According to AM05, BaPdP (space group P63/mmc) has a volume of 23.6 Å3/atom.

At the SevenNet-0 (machine-learned potential) level, cubic TiZn7 (space group Fm-3m, #225) shows a volume of 15.4 Å3/atom.

At the HSE level, tetragonal La3Ni2S6 (space group I4/mmm, #139) (+2.4% biaxial strain in the (001) plane) shows a volume of 22.8 Å3/atom.

At the TM level, hexagonal Ta6FeBi2 (space group P-62m, #189) shows a volume of 18.5 Å3/atom.

At the GGA-PBEsol level, orthorhombic Pb2MgSbAs (space group Cmc21, #36) shows a volume of 28.3 Å3/atom.

At the HSE12s level, hexagonal EuMg5 (space group P6/mmm, #191) shows a volume of 27.9 Å3/atom. In the lab, EuMg5 (P63/mmc) shows a volume of 28.07 Å³/atom (diffraction).

At the GGA-PBEsol level, Nb2Co3Al (space group P4/mmm) shows a volume of 12.8 Å3/atom.

According to GGA-PBEsol, rhombohedral AlB3P4 (space group R3m, #160) has a volume of 13.4 Å3/atom.